Calculated properties

β-HfMo2O8 (C2/c), -3% uniaxial strain along [100] by PET-OMat-S (machine-learned potential) -> strain energy 2.692 meV per atom, axial stress under uniaxial loading (tensile positive) -2.123 GPa
CsZnAgSe2 (Cmme) by PBEsol -> volume per atom 28.1 Å³ per atom
InAl4SbAs4 (R3m, #160), ε_biax = +1% in the (11-20) plane by PET-OMAD-S (machine-learned potential) -> strain energy 1.808 meV per atom, mean in-plane stress (negative in compression) 1.165 GPa
Sc2InN3 (Immm), -1.6% biaxial strain in the (010) plane by PET-MAD-S 1.6 (machine-learned potential) -> volume per atom 11.5 Å³ per atom
BTe (R3m) by evGW@r2SCAN -> calculated direct gap Eg,dir 3.621 eV
cubic antiperovskite Mn3CuN by PBEsol (remark: not the ground state) -> E_f -0.17 eV atom⁻¹
BaSr3SSe3 (Pmmm, #47) by r2SCAN+D3(BJ)-ATM -> static dielectric constant 11.2
SrAuCuGe2 (I-4m2, #119) by rMS-RPBEl -> volume per atom 20.2 Å³ per atom
GdOF (P4/nmm, #129) by PBEsol (remark: without LO-TO splitting) -> highest phonon wavenumber at q = 0 (without LO–TO splitting) 522 1/cm
Ir2Au (I4/mmm, #139), at the lattice parameters of Ir2Pt by r2SCAN -> ab-plane electron-phonon resistivity at 300 K 12.32 μΩ cm, phonon-limited electrical resistivity ρc at 300 K 11.26 μΩ cm, λ 0.451, mean free path le of conduction electrons at 300 K 6.990 nm
CdAlPSe (R3m, #160) by GAM (remark: without LO-TO splitting) -> highest phonon wavenumber at q = 0 (without LO–TO splitting) 370 1/cm
epsilon-Ti2N (P42/mnm, #136) by r2SCAN-L -> volume per atom 12.3 Å³ per atom [experiment: volume 12.37 Å³/atom (diffraction)]